Task: estimate the PBE0@PBE result for GaSr₃N₃ (P6₃/m).
Answer: calculated bandgap energy 2.2 eV

Q: What does PET-OMat-S (machine-learned potential) give for NbTaZrN₃ (Amm2) (uniaxially strained by -0.75% along [100])?
A: The volume per atom is 11 Å^3/atom.

Task: estimate the DFT-PBE result for MoNbTaP₃ (R3).
Answer: (ρλ)_c 13.67 10⁻¹⁶ Ω m²

Task: estimate the DFT-PBEsol result for T1-phase NbNaO₃ ((001) plane strained biaxially by -4.5%, remaining dimensions unchanged).
Answer: avg. NN distance rNN 2.014 Å, shortest bond length from Nb to its first coordination sphere 1.935 Å and d_max from Nb to its first coordination shell 1.972 Å

Task: estimate the DFT-PBEsol result for ZrHf₃Se₈ (I4̄2m).
Answer: electron effective mass 0.16 mₑ

Task: estimate the DFT-PBE result for marcasite FeTe2 (Pnnm).
Answer: volume per atom 21 Å^3/atom
In experiments on FeTe2 (Pnnm), the volume is 21.44 Å³/atom (diffraction).

Q: What does DFT-PBEsol give for Zn₂MgO₃ (P3m1)?
A: The calculated bandgap energy is 1.1 eV.
As measured, Zn2MgO3 (alloy, P63mc) has a band gap of 3.99 eV (film, optical transmission).

Task: estimate the PET-OMAD-S (machine-learned potential) result for Li2AgBi (Pm-3m).
Answer: volume per atom 18 Å^3/atom
In experiments on Li2AgBi (F-43m), the volume is 19.10 Å³/atom (diffraction).

Q: What does revPBE give for FeMnSr₂O₆ (P4/mmm)?
A: The electronic density of states near the Fermi level (within about 0.2 eV) is 0.207 states/eV per atom, the near-EF spin polarization is 26.78 % and the maximum spin magnetic moment on a single atom is 2.728 μB.

Q: What does PET-OMat-S (machine-learned potential) give for ScTaMn4 (P-6m2)?
A: The lowest q = 0 optical phonon frequency ν_opt (minus sign if imaginary) is 77.23 1/cm.

Task: estimate the BLYP result for SnSiGe2O8 (P-1) (+1% biaxial strain in the (001) plane, other dimensions held).
Answer: calculated bandgap energy 0.9 eV

Q: What does DFT-PBEsol give for Ge₂SeTe (Cm) (ordered Cm structure with 50% unlike-atom pairs)?
A: The volume per atom is 24 Å^3/atom.

Task: estimate the MACE-MPA-0+D3(BJ) (machine-learned potential) result for MoW₃Se₄Te₄ (Cm) ((100) biaxial strain, ε = +0.8%).
Answer: elastic strain energy 1.715 meV/atom and average in-plane stress (tensile positive) 1.492 GPa

Q: What does DFT-PBE give for Al₃GaO₆ (R3̄) ((0001) biaxial strain, ε = +1%)?
A: The volume per atom is 10 Å^3/atom.

Task: estimate the RPBE result for Ni₂Nb₈SiSb (P422).
Answer: electronic density of states near the Fermi level (within about 0.4 eV) 0.875 states/eV per atom

Q: What does DFT-PBEsol give for Hf2Zr3CN4 (R-3m)?
A: The electronic density of states near the Fermi level (within about 0.2 eV) is 0.317 states/eV per atom.

Task: estimate the EAM (force field) result for Co3Ni4Cu (P4mm).
Answer: bulk elastic modulus 170 GPa

Q: What does PW91 give for Zn2SSe (P3m1)?
A: The orientationally averaged effective hole mass (harmonic average) is 0.358 mₑ.

Task: estimate the DFT-PBEsol result for Sc3InN4 (C2/m).
Answer: bulk elastic modulus 203 GPa

Task: estimate the MACE-MPA-0 (machine-learned potential) result for Ti₄C₃N (R3̄m) ((0001) biaxial strain, ε = +0.75%).
Answer: elastic strain energy 2.020 meV/atom and average in-plane stress (tensile positive) 4.280 GPa

Task: estimate the DFT-PBEsol result for MoW₂ (P3̄m1) ((0001) biaxial strain, ε = +1.5%).
Answer: volume per atom 16 Å^3/atom

Task: estimate the DFT-PBEsol result for Cr2Tl (I4/mmm).
Answer: bulk elastic modulus 169 GPa

Q: What does PET-OMat-S (machine-learned potential) give for Al₂InN₃ (Cm)?
A: The volume per atom is 12 Å^3/atom.

Task: estimate the DFT (LDA) result for CdI2-type PtSe₂.
Answer: electronic density of states near the Fermi level (within about 0.2 eV) 0.252 states/eV per atom and average electron speed at the Fermi level 4.863 10⁵ m/s